| compound | space group | case | method | remark | calculated VBM–CBM gap [eV] | lab value |
|---|---|---|---|---|---|---|
| TiGeO<sub>4</sub> | No. 12 | ordered, space group C2/m, 25% unlike pairs | DFT-r2SCAN | - | 3.18 | - |
| Zr<sub>3</sub>TiNb<sub>2</sub>Ge<sub>4</sub> | No. 38 | +6.75% [001]/[010] shear strain | r2SCAN+SOC | - | 0.00 | - |
| indium monoantimonide | No. 63 | 1 GPa | DFT-HSE06 | - | 0.00 | InSb (sphalerite, F-43m) at ambient pressure: band gap = 0.17 eV (300 K, direct) |
| Hf<sub>2</sub>WSe<sub>3</sub>Te<sub>3</sub> | No. 156 | - | HSE03 | - | 0.00 | - |
| HfPd<sub>2</sub>Te<sub>3</sub>Se<sub>3</sub> | No. 156 | - | DFT-r2SCAN | - | 0.00 | - |
| Ga<sub>6</sub>TeSe<sub>2</sub>S<sub>3</sub> | No. 156 | +1% [1-100] uniaxial strain | rev-vdW-DF2 | - | 0.00 | - |
| Sc<sub>6</sub>CoSe<sub>2</sub> | No. 189 | - | DFT-r2SCAN | - | 0.00 | - |
| antimony(III,V) oxide | No. 141 | - | WC | - | 0.00 | SbO2 (Pna21): band gap = 3.26 eV (powder, UV-vis absorption at room temperature) |
| Sc<sub>2</sub>AsBi | No. 123 | - | DFT-HSE06 | - | 0.00 | - |
| Mo3Pt5 | Pmm2 | +2.4% uniaxial strain along [100] | SG4 | - | 0.00 | - |
| SnY4S7 | P-3m1 | - | M06-HF | - | 5.96 | - |
| Zr<sub>8</sub>Fe<sub>3</sub>Pt | No. 21 | - | DFT-HSE06 | - | 0.00 | - |
| Hg<sub>4</sub>Se<sub>3</sub>Te | No. 160 | - | B3LYP | - | 0.00 | - |
| KYHfTiO<sub>6</sub> | No. 216 | 2 GPa | GW (G₀W₀@HSE06) | - | 4.34 | - |
| MgHfNi<sub>4</sub> | No. 216 | ε<sub>biax</sub> = -1.2% in the (001) plane | OFR2 | - | 0.00 | - |
| Ti<sub>4</sub>MnAu<sub>3</sub> | No. 123 | in the Ti<sub>4</sub>MnCu<sub>3</sub> lattice | PBEsol+DMFT | - | 0.00 | - |
| TiRhP | No. 62 | in the ZrRhP lattice | DFT-HSE06 | - | 0.00 | - |
| FePd<sub>6</sub>Ir | No. 123 | - | TM | doubtful | 0.00 | - |
| ZrTi<sub>2</sub>C<sub>3</sub> | No. 71 | - | MS2 | - | 0.00 | - |
| Ag<sub>9</sub>Zn<sub>2</sub> | No. 12 | - | DFT-HSE06 | - | 0.00 | - |
| LaAuSe<sub>2</sub> | No. 58 | - | DFT-HSE06 | - | 2.31 | - |
| Ge<sub>4</sub>Sn<sub>4</sub>S<sub>2</sub>Te<sub>5</sub>Se | No. 10 | - | DFT-r2SCAN | - | 0.00 | - |
| MoTaS<sub>4</sub> | No. 59 | - | HSE06+D3(BJ) | - | 0.00 | - |
| SrCaFeN<sub>2</sub> | No. 12 | - | DFT-HSE06 | - | 2.11 | - |